DFT results

monoclinic Ru3Ni [No. 12] | MACE-MPA-0 (machine-learned potential) | V/N 13 Å^3/atom
LiRuF6 [P312], +3% biaxial strain in the (11-20) plane | vdW-DF-C09 | V/N 12 Å^3/atom
tetragonal CuCaSi3 [No. 107] | r²SCAN+SOC | V/N 17 Å^3/atom
tetragonal CuAu5 [No. 123] | PET-MAD-S 1.6 (machine-learned potential) | V/N 17 Å^3/atom
orthorhombic aluminum tetraoxycarbide (Al4CO4) [No. 36], under uniaxial strain of +2% in the [010] direction | r²SCAN+D3(BJ)-ATM | V/N 12 Å^3/atom [expt.: unstrained Al4CO4 (Cmc21): volume 12.46 Å³/atom (diffraction)]
InBi [P42/mnm] | SCAN+rVV10 | V/N 39 Å^3/atom [expt.: InBi (P4/nmm): volume 29.88 Å³/atom (diffraction)]
orthorhombic In2AlCo4Ge [No. 47], (001) biaxial strain, ε = +1.5% | CHGNet 0.3.0 (machine-learned potential) | V/N 14 Å^3/atom
orthorhombic InKS3 [No. 36] | PET-OMAD-S (machine-learned potential) | V/N 25 Å^3/atom
rhombohedral Ni3Mo [No. 166] | EAM (force field) | V/N 12 Å^3/atom [expt.: Ni3Mo (Pmmn): volume 11.90 Å³/atom (diffraction)]
cubic AlAuHf [No. 216], (001) biaxial strain, ε = +1% | LDA | V/N 20 Å^3/atom
HfRhNiCu [Pmmm], -1.6% biaxial strain in the (001) plane | r²SCAN+rVV10 | V/N 13 Å^3/atom
L10 PtV | PBEsol | V/N 14 Å^3/atom [expt.: volume 14.08 Å³/atom (diffraction)]
hexagonal Zn2Rb2AsSb [No. 187] | GAM | V/N 34 Å^3/atom
tetragonal SnHgK2Se4 [No. 121] | PBEsol | V/N 28 Å^3/atom [expt.: volume 28.27 Å³/atom (diffraction)]
monoclinic InAl7O12 [No. 6] | r²SCAN+rVV10 | V/N 11 Å^3/atom
TaZnRhAl [F-43m] | PET-OMAD-S (machine-learned potential) | V/N 15 Å^3/atom